formula; symmetry; case; theory; remark; result; expt.
WMo₂ReSe₈; #25; -1% (010) biaxial strain; PBE+D3(BJ); -; "density of states N(E) averaged over approximately EF ± 0.4 eV 0.218 states/eV per atom; energy relative to the unstrained structure 2.666 meV per atom; mean in-plane normal stress in the tension-positive convention -2.033 GPa"; -
SrCaO₂; #166; -; MACE-MPA-0 (machine-learned potential); -; incompressibility 92 GPa; -
33R-SiC; R3m; -3% uniaxial strain along [11-20]; PET-OMat-S (machine-learned potential); -; "energy relative to the unstrained structure 14.19 meV per atom; σ (uniaxial, tension positive) -14.79 GPa"; -
SnGe₂SiO₈; #12; -; r2SCAN+D3(BJ); -; hole effective mass mh* harmonically averaged over directions 1.373 mₑ; -
Cd₄S₃Se; #156; -; GGA-PBEsol; -; "C33 91.91 GPa; C44 14.31 GPa"; -
c-hafnium(IV) oxide; -; -; PBEsol+SOC; -; calculated minimum direct band gap 3.711 eV; HfO2 (phase not stated): smallest direct gap 5.9 eV
PdPtSe₄O₁₀; #2; uniaxial [001] strain of +1.6%; rVV10; -; "energy relative to the unstrained structure 0.334 meV per atom; σ (uniaxial, tension positive) 0.452 GPa"; -
W₄Ti; #166; -; GGA-PBEsol; -; "crystal density 16.70 g cm⁻³; nearest-neighbor distance averaged over all atoms 2.707 Å; lattice parameter a 4.442 Å; c 13.68 Å; avg. NN distance at the Ti site (8 neighbors) 2.740 Å"; -
GeZrO4; Pmmn; -; GW (G0W0@PBEsol); -; calculated minimum direct band gap 2.654 eV; -
NiCu₂; #225; -; PET-MAD-S 1.6 (machine-learned potential); -; average volume per atom 13.2 Å³ per atom; -
Hf2GeO6; Immm; on the lattice of Hf2ZrO6; GGA-PBE; -; "nearest-neighbor distance averaged over all atoms 2.177 Å; avg. NN distance at the Ge site (8 neighbors) 2.170 Å"; -
Ga2AlNSb2; Imm2; -; PET-OMat-S (machine-learned potential); -; E_form -0.04 eV per atom; -
Sr₆SnPbO₂; #123; ordered P4/mmm structure with 33% unlike-atom pairs; GGA-PBE; -; configurational energy (Fm3̄m ordering taken as zero) -0.275 meV per atom; -
SrAlGe; #187; -; MACE-MPA-0 (machine-learned potential); without LO-TO splitting; ω_max(Γ) 306 cm^-1; -
AsTaO₄; #65; -; GW (G0W0@PBE); -; calculated VBM–CBM gap 1.57 eV; -
TiVO₄; #65; +1.5% (100) biaxial strain; r²SCAN; -; magnetization M 0.17 μB/atom; -
Ta2O5; I4/mmm; at 1.5 GPa; rVV10; -; calculated minimum direct band gap 1.749 eV; Ta2O5 (Amm2) at ambient pressure: band gap 4.0 eV (powder, diffuse reflectance)
LaPt5; P6/mmm; -; r²SCAN; doubtful; density of states N(E) averaged over approximately EF ± 0.2 eV 0.588 states/eV per atom; -
bismuth monotelluride; #225; -; LDA; doubtful: it includes the strain energy of another functional's geometry; E_form -0.08 eV per atom; BiTe (P-3m1): formation enthalpy -34 kJ/mol (298 K, EMF of concentration cells)
GeBi₂Te₄; #166; at p = 4 GPa; rVV10; -; "lattice parameter a 4.320 Å; c 40.44 Å; crystal density 7.631 g cm⁻³; nearest-neighbor distance averaged over all atoms 3.031 Å; shortest Ge–neighbor distance in the first coordination shell 2.988 Å; distance from germanium to the furthest atom in its first coordination sphere 2.988 Å"; GeBi2Te4 (trigonal, R-3m) at ambient pressure: a = 4.323 Å, density 7.512 g/cm³ (X-ray density)
NiAs-type chromium(II) telluride; -; -3% (0001) biaxial strain; GGA-PBEsol; -; magnetization M 1.64 μB/atom; unstrained CrTe (NiAs type, P63/mmc): saturation moment per atom 1.23 μB
HfTiB₂; #11; +0.5% (001) biaxial strain; LDA; -; average volume per atom 11.4 Å³ per atom; -
2H-PbI2; P-3m1; -1.5% biaxial strain in the (0001) plane; rev-vdW-DF2; -; "energy relative to the unstrained structure 1.605 meV per atom; mean in-plane normal stress in the tension-positive convention -0.417 GPa"; -
α-elemental tin; #227; -; r²SCAN; -; "lattice parameter a 6.553 Å; crystal density 5.605 g cm⁻³; nearest-neighbor distance averaged over all atoms 2.837 Å"; a = 6.491 Å (diamond cubic, phase stable below 13.2 C), density 5.75 g/cm³ (grey tin, 293 K)
Sr₂MgIrO₆; #225; -1% (111) biaxial strain; PET-OMat-S (machine-learned potential); -; average volume per atom 12.5 Å³ per atom; -
LiC; #71; -1.5% (100) biaxial strain; LDA; -; electron band mass 0.54 mₑ; -
Pt₃PO₄F₃; #146; -; MACE-MPA-0 (machine-learned potential); without LO-TO splitting; ω_max(Γ) 941 cm^-1; -
demicheleite-(Br) (bismuth thiobromide); #62; +2% (010) biaxial strain; PBE+D3(BJ); -; electron band mass 0.39 mₑ; -
Ni₄GeSi₃; #146; -0.5% (0001) biaxial strain; GGA-PBEsol; -; average volume per atom 11.5 Å³ per atom; -
marcasite-type ruthenium diphosphide; #58; at p = 12 GPa; r²SCAN; -; average volume per atom 13.8 Å³ per atom; RuP2 (Pnnm) at ambient pressure: volume 14.42 Å³/atom (diffraction)
Sc₃HfIr₈; #160; -; PET-OMat-S (machine-learned potential); -; E_form -0.73 eV per atom; -
W₄MoN₅; #187; +1% (0001) biaxial strain; GGA-PBEsol; -; "density of states N(E) averaged over approximately EF ± 0.2 eV 0.532 states/eV per atom; energy relative to the unstrained structure 3.768 meV per atom; mean in-plane normal stress in the tension-positive convention 6.454 GPa"; -